{"compound": "zinc-blende BP", "space_group": "#216", "system": "-2.4% strain along the [001] axis, no transverse cell relaxation", "method": "HSE06 hybrid DFT", "remark": "without LO-TO splitting", "highest optical phonon frequency at Γ [cm-1]": 862, "expt.": "unstrained BP (zinc blende, F-43m): highest zone-centre phonon 794 cm⁻¹ (300 K, Raman scattering)"}
{"compound": "ordered Sn₀.₄Si₀.₆", "space_group": "#8", "method": "PET-OMat-S (machine-learned potential)", "remark": "without LO-TO splitting", "highest optical phonon frequency at Γ [cm-1]": 457}
{"compound": "CdGa4Bi4S", "space_group": "R3m", "method": "r2SCAN meta-GGA", "remark": "without LO-TO splitting", "highest optical phonon frequency at Γ [cm-1]": 310}
{"compound": "Bi₂Mn₂Ba", "space_group": "#164", "method": "HSE06 hybrid DFT", "remark": "not the ground state; without LO-TO splitting", "highest optical phonon frequency at Γ [cm-1]": 164}
{"compound": "Pd₃Sc₂Mg", "space_group": "#123", "system": "+1.2% axial strain in the [110] direction", "method": "PET-OMat-S (machine-learned potential)", "remark": "without LO-TO splitting", "highest optical phonon frequency at Γ [cm-1]": 269}
{"compound": "IrLaSr", "space_group": "#63", "method": "HSEsol", "remark": "without LO-TO splitting", "highest optical phonon frequency at Γ [cm-1]": 130}
{"compound": "Ti₂Se", "space_group": "#194", "system": "lattice parameters set to Ti₂S values", "method": "HSE06 hybrid DFT", "remark": "without LO-TO splitting", "highest optical phonon frequency at Γ [cm-1]": 398}
{"compound": "ScCs₂O₆Cl", "space_group": "#225", "method": "MACE-MPA-0 (machine-learned potential)", "remark": "without LO-TO splitting", "highest optical phonon frequency at Γ [cm-1]": 300}
{"compound": "MoNbSi₄", "space_group": "#12", "system": "under an applied pressure of 6 GPa", "method": "DFT (PBEsol)", "remark": "without LO-TO splitting", "highest optical phonon frequency at Γ [cm-1]": 412}
{"compound": "ordered Ge₀.₅Si₁.₅C₃", "space_group": "#8", "system": "under an applied pressure of 10 GPa", "method": "PET-OMat-S (machine-learned potential)", "remark": "without LO-TO splitting", "highest optical phonon frequency at Γ [cm-1]": 1072}
{"compound": "InGaSbAs", "space_group": "Pm", "method": "DFT (PBEsol)", "remark": "without LO-TO splitting", "highest optical phonon frequency at Γ [cm-1]": 231}
{"compound": "PbHgS2", "space_group": "Amm2", "method": "vdW-DF-C09", "remark": "without LO-TO splitting", "highest optical phonon frequency at Γ [cm-1]": 260}
{"compound": "TiZnN₂", "space_group": "#122", "method": "PET-OMAD-S (machine-learned potential)", "remark": "without LO-TO splitting", "highest optical phonon frequency at Γ [cm-1]": 755}
{"compound": "Ti5Pd", "space_group": "Cmmm", "system": "+3% uniaxial strain along [100]", "method": "MEAM (force field)", "remark": "without LO-TO splitting", "highest optical phonon frequency at Γ [cm-1]": 371}
{"compound": "Mg2NBr", "space_group": "R-3m", "method": "DFT (PBEsol)", "remark": "without LO-TO splitting", "highest optical phonon frequency at Γ [cm-1]": 435}
{"compound": "α-quartz SiO2", "space_group": "P3221", "method": "DFT-LDA", "remark": "without LO-TO splitting", "highest optical phonon frequency at Γ [cm-1]": 1122, "expt.": "highest zone-centre phonon 1157 cm⁻¹ (1.5 K, infrared reflectivity fit)"}
{"compound": "PbGeTe4", "space_group": "I422", "method": "r2SCAN meta-GGA", "remark": "without LO-TO splitting", "highest optical phonon frequency at Γ [cm-1]": 177}
{"compound": "Ga₄Cu₂Fe", "space_group": "#139", "system": "under biaxial strain of -1% in the (100) plane", "method": "DFT (PBEsol)", "remark": "without LO-TO splitting", "highest optical phonon frequency at Γ [cm-1]": 306}
{"compound": "Sr₂SiO₄", "space_group": "#139", "method": "r2SCAN meta-GGA", "remark": "without LO-TO splitting", "highest optical phonon frequency at Γ [cm-1]": 621}
{"compound": "Al₃InN₃As", "space_group": "#156", "method": "r2SCAN meta-GGA", "remark": "without LO-TO splitting", "highest optical phonon frequency at Γ [cm-1]": 719}
{"compound": "Cs₃SO₄F", "space_group": "#215", "method": "HSE06 hybrid DFT", "remark": "without LO-TO splitting", "highest optical phonon frequency at Γ [cm-1]": 1090}
{"compound": "Cu3SbS2Te2", "space_group": "Cmm2", "method": "PET-OMat-S (machine-learned potential)", "remark": "without LO-TO splitting", "highest optical phonon frequency at Γ [cm-1]": 275}
{"compound": "BiIn₄", "space_group": "#164", "system": "+1.6% strain along the [11̄00] axis, no transverse cell relaxation", "method": "MACE-MPA-0 (machine-learned potential)", "remark": "without LO-TO splitting", "highest optical phonon frequency at Γ [cm-1]": 87}
{"compound": "FeMnB₂", "space_group": "#38", "method": "HSE06 hybrid DFT", "remark": "without LO-TO splitting", "highest optical phonon frequency at Γ [cm-1]": 776}